Calculated properties

## Co1 Pd1 (P3m1), non-spin-polarized
r2SCAN meta-GGA results
theoretical electronic band gap: 0.00 eV
experimental value: Pd0.5Co0.5 (alloy): band gap 0 eV (metallic, no gap)

## I1 N1 Zr1 (R-3m), -1.5% biaxial strain in (0001), no Poisson relaxation
DFT-LDA results
theoretical minimum direct energy gap: 1.607 eV

## Ga1 In1 O3 (P6$_{3}$/mmc), (0001)-plane biaxial strain: +1.6%
WC results
harmonic average of the effective mass of holes over crystal directions: 1.532 m0

## Cd2 S1 Se1 (P3m1)
PET-OMAD-S (machine-learned potential) results
ΔH$_{f}$: -0.59 eV atom⁻¹

## Al1 N2 Sc1 (P-6m2)
r2SCAN meta-GGA results
mean atomic volume: 11.7 Å³ per atom

## Co1 Cu1 Ni2 (C2/m), (001)-plane biaxial strain: -2%
DFT-LDA results
magnetization M: 0.66 Bohr magnetons per atom

## Co1 Ni1 Pt2 (Cm), uniaxially strained by -1.5% along [100]
GGA-PBEsol results
mean atomic volume: 12.9 Å³ per atom

## O2 Ti1 (Pnma), (010)-plane biaxial strain: +3%
GGA-PBEsol results
unit-cell edge length a: 6.091 Å
length of lattice vector b: 3.631 Å
lattice parameter c: 9.300 Å
crystal density: 2.579 g/cm³
mean nearest-neighbor separation: 1.836 Å
shortest O nearest-neighbour distance: 1.795 Å
experimental value: unstrained O2 Ti1 (tetragonal): density 4.24 g/cm³ (X-ray)

## L10 FeNi, (001)-plane biaxial strain: +1%
GGA-PBEsol results
remark: without LO-TO splitting
highest phonon wavenumber at q = 0 (without LO–TO splitting): 299 cm-1

## Au1 Cu1 Sn2 (P-3m1), (0001)-plane biaxial strain: -1.6%
GGA-PBE results
out-of-plane strain normal to (0001): 1.218 %

## Ga4 Se3 Te1 (P2/m), (001)-plane biaxial strain: +4.5%
PET-MAD-S 1.6+D3(BJ) (machine-learned potential) results
strain energy: 32.04 meV atom⁻¹
mean in-plane stress (negative in compression): 4.095 GPa

## Au1 Ba1 F1 Te1 (P4/nmm)
PET-MAD-S 1.6+D3(BJ) (machine-learned potential) results
remark: without LO-TO splitting
highest phonon wavenumber at q = 0 (without LO–TO splitting): 218 cm-1

## Al1 As6 Ga5 (Cm), (001)-plane biaxial strain: +0.5%
r2SCAN meta-GGA results
theoretical minimum direct energy gap: 1.002 eV

## gaspéite (NiCO$_{3}$)
LAK results
theoretical minimum direct energy gap: 3.375 eV

## wurtzite MgO (P6$_{3}$mc), lattice parameters set to ZnO values
PET-MAD-S 1.6 (machine-learned potential) results
C$_{44}$: 50.97 GPa
Voigt-Reuss-Hill Poisson ratio ν$_{VRH}$: 0.317
isotropic aggregate V$_{P}$: 8.255 km s⁻¹
transverse elastic wave velocity in the polycrystal: 4.276 km s⁻¹
elastic Debye temperature θ$_{D}$: 625.9 K
experimental value: unstrained MgO (Fm-3m): Debye temperature 946 K (calorimetric, low-temperature limit); unstrained MgO (rock salt, Fm-3m): Poisson's ratio 0.18 (293 K), longitudinal speed of sound 9.699 km/s (298 K, Hill average of single-crystal elastic constants, ultrasonic pulse), transverse speed of sound 6.04 km/s (polycrystal)

## Al1 In5 Li6 (P3m1)
GGA-PBE results
density of states within about 0.4 eV of the Fermi energy: 0.191 states/eV per atom

## Hg1 Pt2 Se3 (P-3m1)
DFT-LDA results
mean atomic volume: 20.2 Å³ per atom
experimental value: Hg1 Pt2 Se3 (C2/m): volume 23.82 Å³/atom (diffraction)

## Ba1 O6 Ru2 Sr1 (Amm2), uniaxially strained by +3% along [100]
GGA-PBE results
distance from strontium to the furthest atom in its first coordination sphere: 2.656 Å
mean ε$_{trans}$: -0.939 %

## Ge3 Sn1 (R3m), uniaxial ε_[11-20] = -1.5%, ε$_{⊥}$ = 0
DFT-LDA results
theoretical electronic band gap: 0.00 eV

## cubic CsPbF$_{3}$, uniaxially strained by -1% along [001]
GGA-PBEsol results
mean atomic volume: 22.0 Å³ per atom
experimental value: unstrained CsPbF3 (Pm-3m): volume 21.77 Å³/atom (diffraction)

## In2PAs (Cm), +2% uniaxial strain along [100]
GFN1-xTB (tight binding) results
strain energy: 1.932 meV atom⁻¹
uniaxial stress (tension positive): 1.149 GPa

## Hf1 Nb2 O8 Zr1 (Pm), uniaxially strained by -1.5% along [001]
GGA-PBEsol results
unit-cell edge length a: 5.364 Å
length of lattice vector b: 3.300 Å
lattice parameter c: 7.691 Å
crystal density: 7.431 g/cm³
mean nearest-neighbor separation: 2.061 Å
shortest Nb nearest-neighbour distance: 2.043 Å

## Al1 Cu1 (Pm-3m), lattice parameters set to NiAl values
PET-OMat-S (machine-learned potential) results
remark: without LO-TO splitting
highest phonon wavenumber at q = 0 (without LO–TO splitting): 301 cm-1

## Al2 As1 Sb1 (P-4m2)
GGA-PBE results
C$_{13}$: 41.35 GPa
C$_{33}$: 88.14 GPa
C$_{44}$: 42.09 GPa
Voigt-Reuss-Hill Poisson ratio ν$_{VRH}$: 0.255
empirically predicted hardness H$_{V}$: 5.041 GPa
isotropic aggregate V$_{P}$: 5.110 km s⁻¹

## Bi4PO4I (C2/m)
SevenNet-l3i5 (machine-learned potential) results
ΔH$_{f}$: -0.84 eV atom⁻¹

## L12 Pt3Mn (Pm-3m)
GGA-PBE results
density of states within about 0.2 eV of the Fermi energy: 0.811 states/eV per atom
spin polarisation near the Fermi level: 21.62 %
G$_{H}$: 92.00 GPa
Hill-averaged Young's modulus: 241.8 GPa
C$_{11}$: 304.8 GPa
C$_{12}$: 173.1 GPa

## Hf4 O10 Zr1 (C2/m), pressure: 10 GPa
HSE06@PBE results
theoretical electronic band gap: 5.71 eV

## Al1 As2 In2 Sb1 (P3m1)
MACE-MPA-0 (machine-learned potential) results
mean atomic volume: 29.3 Å³ per atom

## C1 Ge3 Si2 (P3m1)
RPBE results
theoretical electronic band gap: 0.00 eV

## Na2Zn2CSe (P4mm)
mBJ results
harmonic average of the effective mass of holes over crystal directions: 1.154 m0

## WMo2Si6 (C222), -2% uniaxial strain along [100]
PET-MAD-S 1.6 (machine-learned potential) results
remark: without LO-TO splitting
highest phonon wavenumber at q = 0 (without LO–TO splitting): 418 cm-1

## Nb1 O10 Ta2 V1 (Amm2), pressure: 20 GPa
PBE0 results
theoretical electronic band gap: 4.02 eV